{"compound": "yttrium trifluoride", "space_group": "#62", "method": "WC", "calculated minimum direct band gap [eV]": 7.557}
{"compound": "ordered MoSe1.5Te0.5", "space_group": "#44", "system": "(010) biaxial strain, ε = -1.5%", "method": "rev-vdW-DF2", "calculated minimum direct band gap [eV]": 0.876, "experiment": "MoSe1.5Te0.5 (alloy, P63/mmc): optical gap 1.42 eV (1 layer, photoluminescence peak)"}